DFT results

Crystal  Symmetry  System  experimental value  Functional  Remark  Calculated band gap [eV]
D019 Fe3Ga  P63/mmc  -3% biaxial strain in the (0001) plane, other dimensions held  -  DFT-PBEsol  -  0.00
C₈H₆S₂  P2₁/c, monoclinic  [001]–[010] shear strain: +1.2%  -  CAM-B3LYP  -  6.21
rutile-type WO₂  -  external pressure of 3 GPa  -  DFT-HSE06  -  0.00
Ga₄AlP₅  I4̄m2, tetragonal  external pressure of 3 GPa  -  DFT-HSE06  -  2.22
BaSrMgS₂I₂  I4mm, tetragonal  -  -  DFT-HSE06  -  3.21
ScHfYTi₅  Amm2, orthorhombic  -  -  DFT-r2SCAN  -  0.00
Sr3Al2O6  I4/mmm  -1.2% biaxial strain in the (100) plane  unstrained Sr3Al2O6 (Pa-3): band gap = 6.3 eV  DFT-HSE06  -  3.71
KMnF3  I4/mcm  -  -  PBEsol+DMFT  not the ground state  6.04
TaTi₃O₈  R3̄, rhombohedral  -  -  DFT-HSE06  -  0.00
C₆H₁₄N₄O₄Te₂  P1̄, triclinic  external pressure of 0.5 GPa  -  DD-RSH-CAM  -  4.06
TiNi₇  P6̄m2, hexagonal  -  -  DFT-HSE06  -  0.00
SmOF  P4/nmm, tetragonal  -  -  DFT-HSE06  doubtful  3.81
BaAs₂F₈  C2/m, monoclinic  -  -  r2SCAN+D3(BJ)  -  5.05
InTe  Fm3̄m, cubic  -  InTe (tetragonal TlSe-type, I4/mcm): band gap = 0.4 eV (77 K, scanning tunnelling spectroscopy)  AM05  -  0.00
C₄H₅N₃Se  P1̄, triclinic  external pressure of 1.5 GPa  -  HISS  -  4.82
BN  Fmm2  -  BN (hexagonal, P63/mmc): band gap = 5.9 eV (direct)  DFT-r2SCAN  -  3.95
Ba4AsSe3  Pm-3m  -  -  MS2  -  0.00
Sr₂Pd₄ZnSi₃  P4̄m2, tetragonal  -  -  HSE12s  -  0.00
Al₅N₃As₂  C2, monoclinic  -  -  DFT-HSE06  -  1.74
RaZn2P2  P-3m1  -  -  DFT-PBEsol  -  0.50
VAg3  Pm-3m  -  -  DFT-r2SCAN  -  0.00
SrAu₃Sn  P4/nmm, tetragonal  -  -  r2SCAN+rVV10+SOC  -  0.00
MoCo₃Si₅  P3m1, trigonal  -  -  DFT-HSE06  -  0.00
TaCo₂Al₅  I4/mmm, tetragonal  external pressure of 6 GPa  -  DFT-HSE06  -  0.00
RbYIn₂Br₆  R3, rhombohedral  -  -  DFT-HSE06  -  4.12
CuAl2S3I  Cm  +4.5% uniaxial strain along [100], other dimensions held  -  HSE03  -  2.43
WTiCrC₃  P6̄m2, hexagonal  P6̄m2 chemical order, 0% hetero-pairs  -  DFT-HSE06  -  0.00
Y₂ZnPtO₆  C2/m, monoclinic  -  -  SCAN  -  2.45
CaMgPb₂P₄  Ama2, orthorhombic  -  -  AM05  -  0.00
V₄TiC₅  R3̄m, rhombohedral  -  -  DFT-HSE06  -  0.00
MoPO₅  C2/c, monoclinic  external pressure of 4 GPa  -  optB88-vdW  -  0.00
W₂Si₃C₅  Imm2, orthorhombic  uniaxially strained by +3% along [010]  -  mBEEF  -  0.00